1. monoclinic GdCBr (C2/m): r2SCAN+rVV10 site magnetic moment (max.) 6.90 Bohr magnetons, saturation magnetisation μ_0M_s 0.00 T, magnitude of the spin polarization at the Fermi level 0.0 %, energy of the lowest non-ferromagnetic order relative to the ferromagnetic state -13 meV per magnetic atom
2. Lu4Fe3O12 (P1): r2SCAN+U (remark: the magnetic order is undecided) net spin moment 0.11 μB per atom
3. tetragonal Ba₂PdWO₆ (I4/mmm), spin polarisation off: r2SCAN formation energy from the elements -2.41 eV/atom
4. Mn3B4 (Immm): r2SCAN formation energy from the elements -0.39 eV/atom; vs lab value: formation enthalpy = -236.4 kJ/mol (orthorhombic, 298 K)
5. orthorhombic Li₃TaS₄ (Pmn2₁): r2SCAN density 3.80 g/cm^3, energy relative to the most stable decomposition products 83 meV atom⁻¹, cohesive energy E_c 4.37 eV/atom
6. orthorhombic HgAu₂Se₂ (Cmce): r2SCAN+rVV10 net spin moment 0.00 μB per atom
7. monoclinic Fe₅B₂ (C2/c): PBE density 7.41 g/cm^3, energy relative to the most stable decomposition products 36 meV atom⁻¹, cohesive energy E_c 5.53 eV/atom, density of states at the Fermi level 0.63 per eV per atom
8. orthorhombic copper hydroxyfluoride (Cu(OH)F) (P2₁2₁2₁): r2SCAN current spin polarization along the optimal direction 0.0 %, maximum altermagnetic spin splitting 0.00 eV, avg. altermagnetic splitting ΔE_avg 0.000 eV, energy by which the lowest altermagnetic ordering is favored over its best non-AM competitor -1.2 meV per magnetic atom
9. hexagonal NiGa (P6/mmm): the RPA on formation and cohesion (on PBEsol's orbitals) formation energy E_f at the RPA level -0.40 eV/atom; vs lab value: NiGa (Pm-3m): formation enthalpy = -89.81 kJ/mol, or -0.4654 eV/atom (powder, 298 K, direct synthesis calorimetry)
10. rhombohedral RbMn₃AlO₈ (R3̄m): r2SCAN+rVV10 bulk modulus 64 GPa
11. NiBe (P213): r2SCAN net spin moment 0.00 μB per atom
12. triclinic Zn₂Hf₅O₁₁F₂ (P1): PBEsol, quasi-harmonic to first order average linear thermal expansion coefficient at 300 K (PBEsol) 8.2 ppm/K, average α_L (PBEsol, 300–1000 K) 9.5 ppm/K, GGA-PBEsol mean Grüneisen coefficient at 300 K 1.53, thermal pressure coefficient αK_T at 300 K (PBEsol) 4.44 MPa/K
13. tetragonal lanthanum chromate(V) (LaCrO₄) (I4₁/amd), gap: own, wavelength: 589, thickness: 500: r2SCAN with independent particles and r2SCAN's gap ion-clamped dielectric constant within the independent-particle approximation (IPA) 5.24
14. monoclinic K₂TaO₃(OH) (Cm): HSE06 computed smallest valence-to-conduction band separation at the same k-point 4.55 eV
15. triclinic AlV(OH)₆ (P1): PBEsol density 3.12 g/cm^3, density of states at the Fermi level 0.30 per eV per atom
16. hexagonal U₅Si₃C (P6₃/mcm): r2SCAN site magnetic moment (max.) 2.14 Bohr magnetons, saturation magnetisation μ_0M_s 0.08 T, magnitude of the spin polarization at the Fermi level 15 %
17. monoclinic LiUNbO₆ (P2₁/c): r2SCAN+U density 5.88 g/cm^3, energy relative to the most stable decomposition products -20 meV atom⁻¹
18. hexagonal TaSi₂N₄ (P6₃/mmc): PBE net spin moment 0.00 μB per atom
19. Ca3Ru6B5 (P-6m2): r2SCAN net spin moment 0.00 μB per atom
20. orthorhombic dysprosium manganite: r2SCAN+U (remark: 4f moments left out) site magnetic moment (max.) 3.34 Bohr magnetons, saturation magnetisation μ_0M_s 0.82 T, energy of the lowest non-ferromagnetic order relative to the ferromagnetic state 4 meV per magnetic atom
21. tetragonal Na₂Cr₃Si₂O₈ (I4), transition: Curie: r2SCAN+U fit to orders θ_CW (fit to energies of magnetic configurations) -930 K
22. MgNiB (P6222): r2SCAN mismatch between the occupied Ni d states and those of Cu 0.31 eV
23. monoclinic iron(II) perrhenate (FeRe₂O₈) (C2/m): r2SCAN+U+rVV10 density 5.82 g/cm^3, energy relative to the most stable decomposition products -26 meV atom⁻¹
24. tetragonal rubidium tetrachloropalladate (Rb₂PdCl₄) (I4/mmm): r2SCAN site magnetic moment (max.) 0.12 Bohr magnetons, saturation magnetisation μ_0M_s 0.01 T, magnitude of the spin polarization at the Fermi level 11 %